First-principles data

Br|Si3|H at −2.5% strain with 19.3×10¹² electrons per cm² by VASP (PBE, rigid bands) → Stark shift of Eg 28 meV, Vg 1.65 V, CET 1.43 nm
Gd2LuO4I (Imm2) by BEEF-vdW → mean atomic volume 20.2 A^3/atom
Br6 In2 Zr1 (#87) by DFT-HSE06 → calculated band gap 2.98 eV
Pd/Pt(111) at +1.5% strain, 140 °C, 100 Pa by VASP (RPBE) → lowest swap energy with the first subsurface layer -0.04 eV, activation energy for O + H 1.19 eV, log10(cleaning time/s) 0.82
10^18.5 cm⁻³ Zn-doped GaAs from growth at 520 °C and anion share 0.5 by our DFT code (r²SCAN) → log10 of the hole concentration in cm⁻³ 18.50, supersaturation Δμ -0.601 eV
Ba4 Bi2 O11 Sb2 (#6) by DFT-r2SCAN → calculated density 7.33 g/cc, decomposition energy (negative if stable) 64 meV atom⁻¹, atomization energy per atom 4.74 eV/atom
MoCoNi2 (I4/mmm) by DFT-r2SCAN → calculated density 9.76 g/cc, decomposition energy (negative if stable) 87 meV atom⁻¹, atomization energy per atom 4.87 eV/atom, total DOS at the Fermi energy 0.85 per eV per atom
Ca2 P2 S6 (#14) by DFT-r2SCAN → calculated density 2.50 g/cc, decomposition energy (negative if stable) -126 meV atom⁻¹, atomization energy per atom 4.11 eV/atom
tetragonal LaOCl (P4/nmm) by DFT-r2SCAN → enthalpy of formation -3.51 eV/atom [experiment: formation enthalpy = -1005 kJ/mol (powder, 298 K, LaCl3 hydrolysis equilibrium with La solution calorimetry)]
MoSe2, doped with 10^20.55 cm⁻³ Nb, grown at 1100 °C with anion share 0.7 by our DFT code (r²SCAN) → log10 of the hole concentration in cm⁻³ 20.55, log10 concentration at the solubility limit (at./cm³) 21.01, supersaturation Δμ -0.308 eV
(001)-oriented Au3 Ba1 In1 Sc4 surface (#129) by DFT-r2SCAN → work function φ 1.73 eV
(010)-oriented Ba1 Mg2 Pt1 surface (#63) by r²SCAN+rVV10 → work function φ 2.21 eV
NbN/1.4 nm HfO2/0.8 nm SiO2 gate stack with 1 Sc in the cap plane, 3 N in the oxygen plane, 4 W in the contact plane and 4 C in the second plane by DFT-PBE → work of separation W_sep 7.18 J/m2
r-BS (R-3m) by r²SCAN+rVV10 → enthalpy of formation -0.49 eV/atom
Mn1 O6 Sr2 Zr1 (#225) by r²SCAN+U → magnetic moment per atom 0.00 Bohr magnetons per atom
(001)-oriented Ga1 Rh1 Sr1 surface (#139) by r²SCAN+rVV10 → work function φ 2.60 eV
Dy1 Pd1 Tl1 (#189) by DFT-r2SCAN → calculated density 11.95 g/cc, decomposition energy (negative if stable) -17 meV atom⁻¹, total DOS at the Fermi energy 0.75 per eV per atom
(010)-oriented CrB-type ScSi surface by RPBE → Ead of O using RPBE -1.04 eV
Be1 Pt2 (#225) by DFT-PBE → calculated density 15.87 g/cc, decomposition energy (negative if stable) 61 meV atom⁻¹, atomization energy per atom 5.44 eV/atom, total DOS at the Fermi energy 0.37 per eV per atom
cubic Lu2Ge2O7 by DFT-r2SCAN → enthalpy of formation -2.84 eV/atom
ZnMo6S8 (P1) by DFT-r2SCAN → enthalpy of formation -0.80 eV/atom
CoGeTe (Pbca) by DFT-r2SCAN → enthalpy of formation -0.12 eV/atom
(013)-oriented S2 Ti1 surface (#71) by DFT-PBE → γ_surf 0.01 J/m2
Al3 Ba1 Ir3 (#129), no spin by DFT-r2SCAN → enthalpy of formation -0.85 eV/atom
(100)-oriented Bi1 Rh1 S1 surface (#198) by r²SCAN+rVV10 → γ_surf 1.11 J/m2
Mg2 Ni8 Np1 Y1 (#160) by the free ion's multiplets → μ_eff (free f ion, 300 K) 3.8 μB
Bi1 Ca2 O6 V1 (#36) by DFT-r2SCAN → calculated density 4.93 g/cc, decomposition energy (negative if stable) -40 meV atom⁻¹, atomization energy per atom 5.52 eV/atom
C1 N3 Th4 (#221) by DFT-PBE → magnetic moment per atom 0.00 Bohr magnetons per atom
SiO2: α-quartz with 1 Al, 1 C and 3 H added, and 2 Si removed, in charge state −1, structure bd6012 by our DFT code (PBEsol) → energy relative to the starting structure -0.04 eV
olivine-type Mg2SnSe4 by DFT-HSE06 → calculated minimum direct band gap 2.37 eV
P in Si(001) at +2% strain under As at Δμ = −0.38 eV by DFT-r2SCAN → γ 0.880 J/m2, clearing chemical potential -0.917 eV, mean surface stress ⟨f⟩ 1.98 N/m, distance to the nearest boundary in the phase diagram 0.51 eV
Mn1 Na1 Ni2 O6 (#20) by r²SCAN+U → enthalpy of formation -1.36 eV/atom